Simulation summary

CuNi3Sn2Bi in Cm
functional: LDA
remark: doubtful: it includes the strain energy of another functional's geometry
formation energy: -0.07 eV per atom

rutile TiO2 in P4_2/mnm
functional: PBE
elastic constant C33: 472.1 GPa
elastic constant C44: 114.9 GPa
Poisson's ratio (Hill average): 0.276
longitudinal speed of sound in a polycrystal: 9.231 km/s
transverse speed of sound in a polycrystal: 5.132 km/s
elastic Debye temperature: 772.7 K
experimental value: C33 480 GPa, C44 123.9 GPa (rutile, single crystal), Poisson's ratio 0.28 (296 K, purity 99.6%, sample density 4.01 g/cm3), longitudinal speed of sound 9.2 km/s (rutile, polycrystal), transverse speed of sound 5.15 km/s (rutile, polycrystal), Debye temperature 760 K (rutile)

zinc-blende ZnS in F-43m
functional: HSE06@PBE
computed band gap: 3.31 eV
experimental value: band gap 3.6 eV (sphalerite, at Γ)

Li2TaNbO6 in Pmm2
functional: PBE
remark: doubtful
electron effective mass: 0.51 electron masses

trigonal Hg1 Se2 Te4 Zn5 in P3m1
functional: PBE
remark: without LO-TO splitting
highest zone-center phonon: 217 cm⁻¹

Zn2AsI in R-3m
functional: PBE
density of states within about 0.2 eV of the Fermi level: 0.250 states/eV per atom
mean Fermi velocity: 6.337 10⁵ m/s

hexagonal Ag1 Ge1 Hf1 in P-62m, at 2 GPa
functional: LAK
computed band gap: 0.00 eV

orthorhombic Sn1 Ta2 Zn1 in Pmmm, (001)-plane biaxial strain: +1.6%, cell clamped out of plane
functional: PBE
density of states within about 0.2 eV of the Fermi level: 0.552 states/eV per atom
energy relative to the unstrained cell: 9.640 meV/atom
mean in-plane stress, positive in tension: 5.235 GPa

orthorhombic Mo5 Nb1 W1 in Fmm2, -0.8% axial strain in the [001] direction
functional: PBE
density of states within about 0.2 eV of the Fermi level: 0.526 states/eV per atom

LaZn3Si2 in P6/mmm, on the lattice of LaAg3Si2
functional: PBEsol
computed band gap: 0.00 eV

rhombohedral Cu1 Mn2 Ni1 in R3m, +3.6% shear, axes [0001] and [11-20]
functional: r²SCAN
density of states within about 0.2 eV of the Fermi level: 1.188 states/eV per atom
mean Fermi velocity: 2.470 10⁵ m/s
energy relative to the unstrained cell: 3.380 meV/atom
shear stress: 2.817 GPa

rhombohedral Al2 Se2 Te1 in R3m
functional: rev-vdW-DF2
remark: doubtful: it includes the strain energy of another functional's geometry
formation energy: -0.63 eV per atom

tetragonal ordered GeS0.25Se0.75 in P4/mmm
functional: PBEsol
bulk modulus: 68 GPa

monoclinic ordered Hf0.25Zr0.75Se2 in C2/m, +1.2% axial strain in the [100] direction
functional: PET-OMat-S (machine-learned potential)
energy relative to the unstrained cell: 0.622 meV/atom
uniaxial stress, positive in tension: 0.626 GPa

rhombohedral ordered ZnS0.5Se0.5 in R3m, +1.2% axial strain in the [0001] direction
functional: Stillinger-Weber (force field)
volume: 21.5 Å³ per atom

monoclinic Al1 La1 S8 Ta2 in C2
functional: PBE
formation energy: -1.06 eV per atom